LiNaK4B2P4 [Cm, #8], P = 3 GPa
functional: DFT (LDA)
CBM effective mass: 0.85 mₑ

Zr3Se2Te4 [P-3m1], -2.25% biaxial strain in the (0001) plane
functional: HSE06+D3(BJ)
DOS near EF (about ±0.2 eV): 0.229 states/eV per atom
half-trace of the in-plane stress tensor (compression negative): -2.290 GPa

PbFCl-type bismuth oxybromide, (001) biaxial strain, ε∥ = -4.5%, ε⊥ = 0
functional: GW (G0W0@PBE)
calculated band gap: 3.5 eV
expt.: unstrained BiOBr (matlockite (PbFCl type), P4/nmm): band gap = 2.8 eV (approximate)

inverse Heusler CoFe2Si
functional: HSEsol
DOS near EF (about ±0.2 eV): 0.526 states/eV per atom
spin polarization near the Fermi level: -49.44 %
largest single-site spin moment (m_max): 3.013 μB

C2Si3 [Imma], at 1.5 GPa
functional: DFT-r2SCAN
atomic volume: 12 Å3/atom

CdSnPbSe3 [I4mm, #107]
functional: DFT-PBEsol
atomic volume: 26 Å3/atom

TaHfS2Se2 [C2/m, #12], -2.25% equibiaxial strain in (100)
functional: rev-vdW-DF2
DOS near EF (about ±0.2 eV): 0.340 states/eV per atom
energy relative to the unstrained structure: 12.33 meV per atom
half-trace of the in-plane stress tensor (compression negative): -4.056 GPa

NiK2H4 [I4/mmm, #139]
functional: DFT-PBEsol
ΔHf: -0.2 eV atom⁻¹

NaCs2P [P6_3/mmc, #194]
functional: DFT-PBEsol
atomic volume: 38 Å3/atom

SnClF3 [Cmcm, #63], P = 4 GPa
functional: rVV10
lowest zone-center optical phonon frequency (negative if imaginary): 51.42 1/cm

Mg2GeO4 [Cmc21]
functional: DFT-r2SCAN
atomic volume: 9 Å3/atom
expt.: Mg2GeO4 (Fd-3m): volume = 10.01 Å³/atom (diffraction)

Ga2CuFe [P4/mmm, #123]
functional: v2-sregTM
net magnetization: 0.4 Bohr magnetons per atom

Y3Pt2Ni3 [P-62m]
functional: TPSS
remark: doubtful: it includes the strain energy of another functional's geometry
ΔHf: -0.7 eV atom⁻¹

carbon disulfide [P4_2/mnm, #136], P = 4 GPa
functional: SevenNet-0+D3(BJ) (machine-learned potential)
remark: doubtful: it relaxed to a cell whose proportions differ from the given one's by over 8%
Voigt–Reuss–Hill shear modulus: 5.67 GPa
VRH Young's modulus: 16.02 GPa
C11: 39.03 GPa
C12: 29.63 GPa
C13: 27.30 GPa
C33: 32.53 GPa

Sn4AgAuPd4 [Pm, #6]
functional: WC
DOS near EF (about ±0.2 eV): 0.348 states/eV per atom

ZnNiCo2Lu4 [R-3m, #166]
functional: DFT-HSE06
DOS near EF (about ±0.2 eV): 0.563 states/eV per atom
Voigt–Reuss–Hill shear modulus: 45.94 GPa
VRH Young's modulus: 118.6 GPa
C11: 159.3 GPa
C12: 65.76 GPa
C13: 58.45 GPa

CN [Pnnm, #58]
functional: DFT-PBEsol
bulk modulus: 356 GPa
expt.: bulk modulus = 365 GPa (single crystal, single-crystal XRD on decompression)

Hf4C2TeSe [P-6m2]
functional: DFT-PBEsol
lowest zone-center optical phonon frequency (negative if imaginary): 70.42 1/cm

Hf2TiS3Se3 [R3, #146]
functional: DFT-PBEsol
remark: doubtful: it includes the strain energy of another functional's geometry
ΔHf: -1.5 eV atom⁻¹

IrTi3 [Immm, #71]
functional: DFT-HSE06
atomic volume: 15 Å3/atom
expt.: IrTi3 (Pm-3n): volume = 15.64 Å³/atom (diffraction)

VTaO5 [Pmc2_1, #26], +3% equibiaxial strain in (001)
functional: LAK
calculated direct gap Eg,dir: 2.017 eV

CmO2 [Fm-3m]
functional: PBEsol+U+SOC
remark: doubtful
DOS near EF (about ±0.2 eV): 0.519 states/eV per atom

NbZrCN [Pmma, #51], +0.5% equibiaxial strain in (001)
functional: DFT-r2SCAN
DOS near EF (about ±0.2 eV): 0.223 states/eV per atom
energy relative to the unstrained structure: 1.086 meV per atom
half-trace of the in-plane stress tensor (compression negative): 3.115 GPa

GaLuO3 [Imma, #74]
functional: DFT-HSE06
atomic volume: 11 Å3/atom